DFT results

Formula  Space group  System  Functional  Remark  Result  experiment
PtHg2  P4/mmm  -  vdW-DF2  -  atomic volume 25.4 A^3/atom  volume = 21.33 Å³/atom (diffraction)
WCo₃Si₈  Cmmm  -  GFN1-xTB (tight binding)  doubtful: it relaxed to a cell whose proportions differ from the given one's by over 8%; without LO-TO splitting  ω_max(Γ) 404 cm^-1  -
TiPtSSe3  P3m1  -  PBE  doubtful: it includes the strain energy of another functional's geometry  E_f -0.77 eV atom⁻¹  -
4H-SiC  P63mc  +2.25% biaxial strain in the (0001) plane, other dimensions held  HSE06@PBE  -  calculated band gap 3.09 eV  unstrained SiC (4H, P63mc): band gap = 3.26 eV (below 5 K)
Fe₃Ni₂Co₃Ga₂  P4mm  -  PBE  -  electronic DOS in a window of about ±0.2 eV centered on the Fermi energy 0.761 states/eV per atom; DOS spin polarization near EF -46.48 %; maximum local spin moment 2.812 μB  -
TiMo₂Si₆  C222  -  r2SCAN  -  calculated band gap 0.00 eV  -
WC-type HfS  P-6m2  -  MACE-MPA-0 (machine-learned potential)  without LO-TO splitting  ω_max(Γ) 272 cm^-1  -
YGaN₂  P-4m2  -1.5% uniaxial deformation along [001]  PBE  -  direction-averaged hole mass mh (harmonic mean) 1.459 m0; energy difference ΔE with respect to the unstrained lattice 0.745 meV per atom; σ_uniaxial (tensile > 0) -1.043 GPa  -
ZrTi3Si4  Pm  +2.4% biaxial strain in the (100) plane  PBE  -  electronic DOS in a window of about ±0.2 eV centered on the Fermi energy 0.322 states/eV per atom; energy difference ΔE with respect to the unstrained lattice 16.06 meV per atom; average in-plane stress (tensile positive) 6.532 GPa  -
SnTiS₂Se₂  P3m1  biaxially strained by -1% in the (0001) plane  B3LYP  doubtful: the step to a band edge, which was taken from another method's bands, may not hold here  calculated lowest direct band-gap energy E_dir 1.363 eV  -
Y₂GeSiO₇  Cm  biaxially strained by +1.5% in the (010) plane  MACE-MPA-0 (machine-learned potential)  -  atomic volume 14.2 A^3/atom  -
calcium hydride chloride  -  two-dimensional crystal  PBEsol  -  electron effective mass 0.59 m0  -